Simulation summary

[PBEsol] orthorhombic Ag2GeSSe2 [Cmc2_1]: lowest zone-center optical phonon frequency (negative if imaginary) = 26.63 cm-1
[HSE06] monoclinic lanthanum nickel platinum silicide La4NiPt3Si4 [C2], at 1 GPa: V/N = 21 A^3/atom
[r²SCAN] α-PbO2-type tin dioxide: first-shell O bond distance (max.) = 2.107 Å
[r²SCAN] monoclinic lutetium niobium sulfide LuNbS4 [C2/c]: V/N = 21 A^3/atom
[r²SCAN] Ca2SSe [R-3m], -0.75% biaxial strain in the (0001) plane: lowest zone-center optical phonon frequency (negative if imaginary) = 151.8 cm-1, average κL at 300 K = 11.02 W m⁻¹ K⁻¹, κL (⊥ c, 300 K) = 11.19 W m⁻¹ K⁻¹, c-axis component of the lattice thermal conductivity tensor at 300 K = 10.69 W m⁻¹ K⁻¹, directionally averaged lattice thermal conductivity at 300 K without isotope scattering = 11.77 W m⁻¹ K⁻¹
[r²SCAN] monoclinic potassium magnesium copper selenide KMgCuSe2 [P2/c], at 2 GPa: static relative permittivity = 10
[PBEsol] hexagonal Nb-Ru compound NbRu2 [P-6m2]: ρ0λ within the basal plane = 5.872 10⁻¹⁶ Ω m², ρ × λ parallel to the c axis = 14.06 10⁻¹⁶ Ω m², Poisson's ratio (Hill) = 0.378, longitudinal sound speed in the polycrystalline material = 5.697 km/s, polycrystalline transverse sound velocity = 2.522 km/s, Debye temperature from elastic wave velocities = 346.2 K
[PBEsol] tetragonal Cs4TlI4Cl [I4], -0.8% uniaxial strain along [100]: strain energy = 0.166 meV/atom, uniaxial normal stress (compression negative) = -0.131 GPa
[r2SCAN+SOC] rhombohedral RbCO3 [R-3c], -3.6% biaxial strain in the (11-20) plane: V/N = 19 A^3/atom [measured: unstrained RbCO3 (P21/c): volume 15.37 Å³/atom (diffraction)]
[r²SCAN] orthorhombic La-Ga compound La5Ga [Cmmm]: a = 5.035 Å, cell parameter along the c axis = 4.733 Å, density = 6.545 g cm⁻³, nearest-neighbor distance averaged over all atoms = 3.409 Å
[HSE12] monoclinic Sn3S4Se2 [C2/m], -4.5% uniaxial strain along [010], other dimensions held: theoretical bandgap = 1.4 eV
[HSE06] cubic calcium stannate (remark: doubtful: two programs disagree under PBEsol): theoretical bandgap = 3.5 eV [measured: CaSnO3 (orthorhombic perovskite): band gap 4.4 eV]